Compound	Space group	System	Functional	Result	lab value
PrCo2In	Pmma	-	DFT (r2SCAN)	density 7.88 g/cm³; energy above competing phases 89 meV/atom; states at Fermi level 0.51 per eV per atom	-
AlGaAsP	Cc	-	AFQMC on the volume (with the RPA's size correction)	volume by AFQMC 21.52 Å³ per atom; correction by AFQMC to the volume -0.2 %; bulk modulus by AFQMC 83.8 GPa	-
MnSn2	I4/mcm	-	DFT (r2SCAN)	largest atomic moment 3.58 μB; magnetisation 0.00 T; size of the spin polarisation at Fermi level 0.00 %; lead of parallel spins over the best other order -78 meV per magnetic atom	ordered moment 2.33 μB (for Mn, neutron diffraction)
strontium gallium oxide Sr₃Ga₄O₉	P-1	-	DFT (r2SCAN)	bulk modulus 82 GPa	-
lanthanum manganese copper arsenide La₂Mn₃Cu₉As₇	P-6	(21-30) surface plane	DFT (r2SCAN)	surface energy 1.0 J/m²	-
Na₈As₂Se	C2/m	-	hybrid DFT (HSE06)	calculated least direct gap 0.86 eV	-
NdCBr(001) slab	C2/m	-	r2SCAN+rVV10	work function 4.7 eV	-
cerium ruthenium germanide CeRuGe₅	I4/mcm	-	DFT (r2SCAN)	largest atomic moment 0.83 μB; magnetisation 0.00 T; size of the spin polarisation at Fermi level 0.00 %; lead of parallel spins over the best other order -15 meV per magnetic atom	-